crystal; space group; system; method; remark; result; experiment
CdS (cadmium sulfide); R3m, rhombohedral; (0001)-plane biaxial strain: +0.75%; r2SCAN; -; "strain-induced change in total energy 0.845 meV/atom; half-trace of the in-plane stress tensor (compression negative) 0.706 GPa"; -
Cd4Hg2S3Se3; Cm, monoclinic; -; PET-OMAD-S (machine-learned potential); -; θ_D from the mean sound velocity 174.6 K; -
LuWN3; P2_1/m, monoclinic; -; r2SCAN; -; "polycrystalline transverse sound velocity 2.245 km/s; θ_D from the mean sound velocity 303.2 K"; -
ordered Mg0.5Zn0.5O; P4/mmm, tetragonal; superlattice with a 1 + 1 repeat; r2SCAN; -; mean atomic volume 10 A^3/atom; -
CaPbTeBr2; P2/m, monoclinic; -; HSE06; doubtful: it includes the strain energy of another functional's geometry; energy of mixing ΔE_mix (reference states: Pb2TeBr2 and Ca2TeBr2, both in space group R-3m) -5.954 meV/atom; -
MgAgCuIn; F-43m, cubic; -; HSE06; doubtful: it includes the strain energy of another functional's geometry; heat of formation -0.1 eV atom⁻¹; -
KLiPtF6; P312; -; PBEsol; doubtful; electron band mass 6.98 m₀; -
RhSn; P6_3/mmc, hexagonal; -; WC; -; mean atomic volume 19 A^3/atom; RhSn (P213): volume = 16.90 Å³/atom (diffraction)
AgCu2Ga; P4/mmm, tetragonal; keeping the RhCu2Ga lattice; r2SCAN; "doubtful: differences from other cells or methods may come from unequal k-meshes, smearings or other settings; without LO-TO splitting"; highest phonon wavenumber at q = 0 (without LO–TO splitting) 253 cm⁻¹; -
BiFeO3 (bismuth ferrite); Pm, monoclinic; -; PBEsol; not the ground state; "N(E) within ~0.2 eV of E_F 0.289 states/eV per atom; DOS spin polarization near E_F -36.31 %; largest local spin magnetic moment μ_spin 3.551 Bohr magnetons"; BiFeO3 (R3c): ordered moment = 3.75 μB (for Fe)
CdMn2TiO6; R3, rhombohedral; keeping the CdMn2SnO6 lattice; LDA; -; magnetic moment 0.8 μB/atom; -
TiP2O6F2; P-3m1, trigonal; -; optB88-vdW; doubtful: it relaxed to a cell whose proportions differ from the given one's by over 8%; mean atomic volume 12 A^3/atom; -
Mg4BiSbN6; Cm; -; PBEsol; doubtful; "relative permittivity ε_r (electronic contribution, averaged over directions) 6.610; polarization-averaged long-wavelength refractive index 2.571"; -
CoIr7; Fm-3m; -; HSE06; -; lowest optical phonon frequency at Γ (imaginary shown as negative) 108.0 cm⁻¹; -
Sc6Al2O; Fm-3m, cubic; -; r2SCAN+rVV10; -; mean atomic volume 19 A^3/atom; -
Cd2Ag3; Immm, orthorhombic; -; PBEsol; -; heat of formation -0.1 eV atom⁻¹; -